{"formula": "LiH", "sg": "Fm-3m", "experiment": "volume = 8.45 Å³/atom (diffraction)", "xc": "PBE", "volume [Å³ per atom]": 8}
{"formula": "Hf2Ti3O10", "sg": "C2/m", "xc": "PBEsol", "hole mass (harmonic mean over directions) [m_e]": 0.738}
{"formula": "hexagonal sodium oxide (NaO)", "sg": "P-62m", "case": "(11-20) biaxial strain, ε = -0.8%", "xc": "PBE", "computed smallest direct gap [eV]": 2.227}
{"formula": "tetragonal Ca2LaCP", "sg": "P4mm", "case": "ε_biax = +1.5% in the (001) plane, all other strains zero", "xc": "WC", "density of states within about 0.2 eV of the Fermi level [states/eV per atom]": 0.094}
{"formula": "LiPtAl2", "sg": "Fm-3m", "xc": "PBEsol", "density of states within about 0.2 eV of the Fermi level [states/eV per atom]": 0.240, "mean Fermi velocity [10⁵ m/s]": 10.01}
{"formula": "rhombohedral scandium gallium oxide (ScGaO3)", "sg": "R3c", "xc": "r²SCAN", "computed band gap [eV]": 4.2}
{"formula": "rhombohedral intermetallic IrCo", "sg": "R-3m", "case": "(0001) biaxial strain, ε = -1.6%", "xc": "PBEsol", "strain normal to the (0001) plane [%]": 0.793}
{"formula": "hexagonal titanium sulfide (TiS)", "sg": "P-6m2", "case": "+1% uniaxial strain parallel to [0001]", "xc": "PBE", "remark": "doubtful", "density of states within about 0.2 eV of the Fermi level [states/eV per atom]": 0.195}
{"formula": "hexagonal intermetallic NiCu", "sg": "P-6m2", "xc": "PBEsol", "formation energy [eV per atom]": 0.0}
{"formula": "monoclinic Ta6CP5", "sg": "P2/m", "xc": "SevenNet-l3i5 (machine-learned potential)", "formation energy [eV per atom]": -0.7}
{"formula": "NaCl-type BaS", "experiment": "volume = 32.58 Å³/atom (diffraction)", "xc": "PBE", "volume [Å³ per atom]": 33}
{"formula": "WMoTe4", "case": "sheet, +1.5% uniaxial strain in its plane, at right angles to a shortest lattice vector", "xc": "PBE", "electron affinity [eV]": 3.7}
{"formula": "triclinic ordered Si0.5Ge1.5N2O", "sg": "P1", "case": "-1.6% uniaxial strain parallel to [010]", "xc": "PBE", "mean electron effective mass [electron masses]": 0.37}
{"formula": "BiSbSTe2", "case": "two-dimensional crystal, in-plane εxx = εyy = +3%", "xc": "PBEsol", "mean distance to the nearest neighbour [Å]": 2.976, "height between the outermost atoms [Å]": 6.673, "shortest distance from S to its first shell of neighbours [Å]": 2.930, "longest distance from S to its first shell of neighbours [Å]": 2.991}
{"formula": "Ta2O5", "sg": "Cmmm", "case": "+1.6% uniaxial strain along [100]", "xc": "r²SCAN", "hole mass (harmonic mean over directions) [m_e]": 2.143, "energy relative to the unstrained cell [meV/atom]": 2.952, "uniaxial stress, positive in tension [GPa]": 4.399}
{"formula": "orthorhombic BaSi6N8", "sg": "Imm2", "xc": "PBEsol", "remark": "without LO-TO splitting", "highest zone-center phonon frequency [cm⁻¹]": 1108}